Simulation summary

formula	space group	system	functional	remark	result	lab value
ordered Ba₀.₅Sr₀.₅HfO₃	R3m	-	GW (G0W0 from PBE)	-	theoretical lowest direct bandgap 5.206 eV	-
PtCuAl₃	P3m1	-	EAM (force field)	doubtful: it relaxed to a cell whose proportions differ from the given one's by over 8%	modulus of rigidity (Hill average) 12.61 GPa; VRH Young's modulus 36.09 GPa; c11 108.5 GPa; c12 99.77 GPa; c13 59.98 GPa; c33 130.8 GPa	-
Ga₆AlN₇	C2/m	-	r²SCAN+rVV10	doubtful	CBM effective mass 0.27 m0	-
SrPbTi₂O₆	P4mm	at the lattice parameters of CaPbTi₂O₆	HSE06	-	theoretical electronic band gap 3.0 eV	Pb0.5Sr0.5TiO3 (alloy): optical gap 3.55 eV (film)
CdSnSi2O7	C2	+1.5% biaxial strain in the (001) plane, other dimensions held	PBE	-	hole effective mass (harmonic mean over directions) 2.071 m0; E_strain 4.994 meV/atom; direction-averaged in-plane stress σip (positive for tension) 4.569 GPa	-
Ta₃Nb₂VN₆	P3	-	PBE	-	mean density of states in a window of roughly ±0.4 eV centred on EF 0.160 states/eV per atom	-
Ba₂InNbO₆	P4/mmm	-	SevenNet-l3i5 (machine-learned potential)	-	mean atomic volume 15 Å^3/atom	-
Y₂Ru₃Ni	R3̄m	biaxially strained by +1% in the (112̄0) plane	PET-OMAD-S (machine-learned potential)	-	E_strain 1.295 meV/atom; direction-averaged in-plane stress σip (positive for tension) 1.270 GPa	-
CdHgZn6S8	P3m1	-	PBE+D3(BJ)	-	CBM effective mass 0.17 m0	-
ordered CdS₀.₅Te₀.₅	R3̄m	-	PBE	-	mean density of states in a window of roughly ±0.2 eV centred on EF 0.244 states/eV per atom; mean Fermi velocity ⟨vF⟩ 5.241 10⁵ m/s	-
double perovskite LiLa₂TaO₆	-	biaxially strained by -2% in the (001) plane	PBEsol	-	mean atomic volume 12 Å^3/atom	-
ordered Ta₀.₇₅Nb₀.₂₅Ru	I4/mmm	-	r2SCAN	-	mean density of states in a window of roughly ±0.2 eV centred on EF 0.802 states/eV per atom	-
1H-CaAlSi	-	-	r2SCAN	-	lowest zone-centre optic mode frequency (negative when imaginary) 116.0 cm⁻¹	-
Ta₅NbN₆	Cm	biaxially strained by +1% in the (010) plane	PET-OMat-S (machine-learned potential)	-	mean atomic volume 12 Å^3/atom	-
hexagonal close-packed Ta	-	-	PET-OMat-S (machine-learned potential)	without LO-TO splitting	highest phonon wavenumber at q = 0 (without LO–TO splitting) 182 cm⁻¹	-
ZrTiNbN₃	Imm2	biaxially strained by -0.8% in the (001) plane	PBE	-	mean atomic volume 11 Å^3/atom	-
BaPbNb₂O₆	P4/mmm	-	PBEsol	-	ΔEf -2.5 eV/atom	-
B2 CoGa	-	-	LDA	-	mean atomic volume 11 Å^3/atom	volume 11.98 Å³/atom (diffraction)
HfMo₂N₃	C2/m	C2/m-ordered, unlike-pair fraction 50%	PET-MAD-S 1.6 (machine-learned potential)	-	mean atomic volume 11 Å^3/atom	-
cubic ZrO₂	-	-	PBE	-	ε(0) 48	static permittivity 27.2 (cubic)
trigonal Se	-	-	r2SCAN	doubtful: it relaxed to a cell whose proportions differ from the given one's by over 8%	mean atomic volume 29 Å^3/atom	volume 26.10 Å³/atom (diffraction)
cubic Laves phase SrPd2	Fd-3m	-	PET-MAD-S 1.6 (machine-learned potential)	-	ΔEf -0.7 eV/atom	-
Cd2HgSTe2	P3m1	-	PBE	-	ΔEf -0.4 eV/atom	-
PtNiCo₂	C2/m	-	PET-OMat-S (machine-learned potential)	-	bulk modulus B0 187 GPa	-